First-principles data

rev-vdW-DF2 predicts that L12 TaRh3 (Pm-3m) has a formation energy of -0.62 eV/atom.
B3LYP predicts that double perovskite La2MgTiO6 has a formation energy of -3.57 eV/atom.
PET-OMATPES (a learned potential that was trained on r²SCAN), at its own relaxed structure and not DFT's predicts that C40 NbSi2 (P6222) has a formation energy of -0.52 eV/atom. In experiments on NbSi2 (P6222), the formation enthalpy is -0.477 eV/atom (298 K).
vdW-DF2 predicts that B2 ZrIr has a formation energy of -0.90 eV/atom.
BLYP gives PrAs (Fm-3m) a formation energy of -1.52 eV/atom. In experiments on it, the formation enthalpy is -73.4 kcal/mol (NaCl structure).
r²SCAN0 predicts that L12 ScRh3 has a formation energy of -0.82 eV/atom. Measurements on it find a formation enthalpy of -206.8 kJ/mol, or -0.5358 eV/atom (powder, direct synthesis calorimetry).
HSE06, corrected for spin-orbit coupling predicts that A15 Nb3Ir has a formation energy of -0.57 eV/atom.
hybrid DFT (HSE06) gives rutile NiF2 a formation energy of -2.48 eV/atom. As measured, it has a formation enthalpy of -657 kJ/mol (tetragonal, 298 K).
revTPSS gives Ba1 Ga4 Se7 (Pc) a formation energy of -0.91 eV/atom.
r²SCAN+D4 gives Gd4GaSbS9 (Aea2) a formation energy of -1.81 eV/atom.
revPBE gives Ba2TiO4 (P21/c) a formation energy of -2.90 eV/atom. Experiment gives it a formation enthalpy of -2233.4 kJ/mol (monoclinic, 298 K).
revPBE+D3 gives natisite-type Li2TiGeO5 a formation energy of -2.31 eV/atom.